Q: What does PBE give for Mn5Ga3Al2 in C2/m?
A: The net magnetic moment is 1.2 μB per atom.

Q: What does PBE give for Gd2SeP in R-3m?
A: The net magnetic moment is 0.0 μB per atom.

Q: What does HSEsol give for rhombohedral IrLaPb2O6 in R-3?
A: The net magnetic moment is 0.2 μB per atom.

Task: estimate the PBE+D3(BJ) result for SbVO4 in P-6m2.
Answer: net magnetic moment 0.1 μB per atom

Q: What does PBE give for rhombohedral NiCdSe2 in R3m (+1.6% biaxial strain in (0001), no Poisson relaxation)?
A: The net magnetic moment is 0.3 μB per atom.

Q: What does PBE+U give for BaAgCoF6 in Cc?
A: The net magnetic moment is 0.4 μB per atom.

Q: What does PBE give for cubic Ni16Mg6Si7 in Fm-3m?
A: The net magnetic moment is 0.0 μB per atom.

Task: estimate the LDA result for tetragonal NbRuPb2O6 in P4/mbm.
Answer: net magnetic moment 0.1 μB per atom

Q: What does optB86b-vdW give for orthorhombic NiPdPtFe in Pmmm (uniaxial ε_[001] = +2%, ε_⊥ = 0)?
A: The net magnetic moment is 1.2 μB per atom.

Q: What does RPBE give for tetragonal Pb2CoMnY2 in P-4m2?
A: The net magnetic moment is 0.8 μB per atom.

Task: estimate the PBEsol result for tetragonal IrVZrSi2 in I-4m2 (in the unit cell of ZrVCoSi2).
Answer: net magnetic moment 0.2 μB per atom

Q: What does PBE give for tetragonal V3ZrO8 in P-4m2?
A: The net magnetic moment is 0.2 μB per atom.

Q: What does PBE give for CuIn2Al3O8 in Cm (-0.8% biaxial strain in the (001) plane)?
A: The net magnetic moment is 0.0 μB per atom.

Task: estimate the HSE03 result for tetragonal RuHfBa2O6 in P4/mmm (+1.6% biaxial strain in (001), no Poisson relaxation) (remark: not the ground state; doubtful: the k-mesh, or the interpolation on it, may be too coarse).
Answer: net magnetic moment 0.2 μB per atom

Task: estimate the PBE result for GdPt2AgZn2 in Imm2 (+2.4% biaxial strain in the (001) plane, other dimensions held).
Answer: net magnetic moment 1.2 μB per atom

Q: What does WC give for Mn2PtNi5 in Pmmm (-1% uniaxial strain along [100])?
A: The net magnetic moment is 1.1 μB per atom.

Task: estimate the r2SCAN result for La2NiSnO6 in P21/c (+0.5% biaxial strain in the (001) plane).
Answer: net magnetic moment 0.2 μB per atom

Task: estimate the PBE result for LiFeAs in P4/nmm (spins alternating (001) planes).
Answer: net magnetic moment 0.0 μB per atom

Q: What does LDA give for orthorhombic Sn2Mn3V3 in Amm2 (+0.8% (001) biaxial strain) (remark: doubtful)?
A: The net magnetic moment is 0.4 μB per atom.

Task: estimate the r2SCAN result for tetragonal VLiBr4 in I41md.
Answer: net magnetic moment 0.3 μB per atom

Task: estimate the PBEsol result for cubic Pd3Fe in Pm-3m (in the unit cell of FeNi3).
Answer: net magnetic moment 0.9 μB per atom
Measurements on unstrained Pd3Fe (Cu3Au type (L1_2), Pm-3m) find a saturation moment per atom of 0.975 μB.

Q: What does PBEsol give for NaFeO2 in C2/m (-2% uniaxial strain along [001])?
A: The net magnetic moment is 0.0 μB per atom.
Experiment gives unstrained NaFeO2 (R-3m) a saturation moment per atom of 1.25 μB (in a saturating field, pulsed-field magnetization to 25 T).

Q: What does r2SCAN give for monoclinic NiCoRu in C2/m (-1.5% [010] uniaxial strain)?
A: The net magnetic moment is 1.0 μB per atom.

Task: estimate the optB88-vdW result for tetragonal MoCrC2 in P4/mmm.
Answer: net magnetic moment 0.5 μB per atom